{"formula": "LaZrNO2", "sg": "Pmma, No. 51", "case": "under 2.5 GPa", "xc": "DFT (r2SCAN)", "V/N [A^3/atom]": 14}
{"formula": "PbSnO2", "case": "sheet, +4% biaxial strain in its plane", "xc": "DFT (PBE)", "mean distance to the closest neighbouring atom [Å]": 2.331, "thickness between the outermost atoms [Å]": 2.268, "distance from tin to the closest atom in its first coordination shell [Å]": 2.319, "distance from Sn to its farthest first-shell neighbor [Å]": 2.319}
{"formula": "PtReS4", "sg": "P2/m", "case": "at 2 GPa", "xc": "rev-vdW-DF2", "V/N [A^3/atom]": 17}
{"formula": "CoPdSi2", "sg": "P21, No. 4", "case": "-0.8% (001) biaxial strain", "xc": "DFT (PBE)", "unit-cell parameter a [Å]": 4.603, "lattice constant b [Å]": 4.626, "c-axis length [Å]": 4.705, "density ρ [g/cc]": 7.346, "mean distance to the closest neighbouring atom [Å]": 2.398, "distance from cobalt to the closest atom in its first coordination shell [Å]": 2.360}
{"formula": "Cu4As2Se", "sg": "P-6m2", "xc": "DFT (PBEsol)", "V/N [A^3/atom]": 18}
{"formula": "Zr2FeBiTe2", "sg": "P-4m2, No. 115", "xc": "DFT (PBEsol)", "unit-cell parameter a [Å]": 3.938, "c-axis length [Å]": 8.576, "density ρ [g/cc]": 8.769, "mean distance to the closest neighbouring atom [Å]": 2.898, "distance from tellurium to the closest atom in its first coordination shell [Å]": 2.955, "distance from Te to its farthest first-shell neighbor [Å]": 3.123}
{"formula": "NbN", "sg": "Fm-3m", "xc": "DFT (PBE)", "V/N [A^3/atom]": 11, "experimental value": "volume = 10.57 Å³/atom (diffraction)"}
{"formula": "zirconium silicate", "sg": "Cmmm, No. 65", "case": "under 6 GPa", "xc": "DFT (PBEsol)", "min. optical phonon freq. at Γ (imag. as negative) [1/cm]": 110.5}
{"formula": "TiVSn2S8", "sg": "C2/m, No. 12", "xc": "DFT (r2SCAN)", "remark": "doubtful: it includes the strain energy of another functional's geometry", "formation enthalpy [eV atom⁻¹]": -0.8}
{"formula": "ordered GaTe0.5Se0.5", "sg": "R3m, No. 160", "case": "-1% (0001) biaxial strain", "xc": "PBE+D3(BJ)", "unit-cell parameter a [Å]": 3.899, "c-axis length [Å]": 24.45, "density ρ [g/cc]": 5.356, "mean distance to the closest neighbouring atom [Å]": 2.506, "distance from tellurium to the closest atom in its first coordination shell [Å]": 2.628, "distance from Te to its farthest first-shell neighbor [Å]": 2.628}
{"formula": "WV3O8", "sg": "Pmmm, No. 47", "xc": "DFT (PBEsol)", "remark": "doubtful: it includes the strain energy of another functional's geometry", "formation enthalpy [eV atom⁻¹]": -2.3}
{"formula": "cesium peroxide", "sg": "Immm, No. 71", "xc": "DFT (PBE)", "V/N [A^3/atom]": 27, "experimental value": "volume = 26.11 Å³/atom (diffraction)"}